Calculated properties

r2SCAN+U gives tetragonal ScV2O4 (I4_1/amd, tetragonal) an E_f of -2.90 eV/atom. r2SCAN+rVV10 gives CdI2-type ZrSe2 an E_f of -1.57 eV/atom. r²SCAN predicts that tetragonal ScTi2Co3 (P4/mmm, tetragonal) (without spin polarization) has an E_f of -0.26 eV/atom. r²SCAN gives rhombohedral Sc2O3 (R-3c, rhombohedral) an E_f of -3.83 eV/atom. Measurements on Sc2O3 (Ia-3) find a formation enthalpy of -455.4 kcal/mol (298 K). r2SCAN+rVV10 predicts that PtSnSi (P4/nmm) has an E_f of -0.38 eV/atom. r²SCAN gives monoclinic Mn2Co2Al7 (C2/m, monoclinic) an E_f of -0.30 eV/atom. r2SCAN+rVV10 gives tetragonal CsBrO4 (I4_1/amd, tetragonal) an E_f of -0.49 eV/atom. r²SCAN gives orthorhombic Ca3Zn2Ge3 (Cmcm, orthorhombic) an E_f of -0.59 eV/atom. r²SCAN predicts that monoclinic FeAsO4 has an E_f of -1.46 eV/atom. Experimentally, it has a formation enthalpy of -899 kJ/mol (298.15 K, calorimetry). r2SCAN+rVV10 gives tetragonal Cu3SbTe4 (I-42m, tetragonal) an E_f of -0.06 eV/atom. r2SCAN+rVV10 predicts that orthorhombic SrCaSi (Pnma, orthorhombic) has an E_f of -0.56 eV/atom. r2SCAN+rVV10 predicts that anti-Ruddlesden-Popper Ba4Sb2O (I4/mmm) has an E_f of -1.81 eV/atom. GGA-PBEsol predicts that hexagonal GdHg3 (P6_3/mmc, hexagonal) has an E_f of -0.48 eV/atom. r2SCAN+rVV10 predicts that stannite Cu2HgSnTe4 has an E_f of -0.17 eV/atom. GGA-PBEsol gives orthorhombic LaNiCd (Cmcm, orthorhombic) an E_f of -0.34 eV/atom. r²SCAN predicts that tetragonal Tc2FeB2 (P4/mbm, tetragonal) has an E_f of -0.34 eV/atom.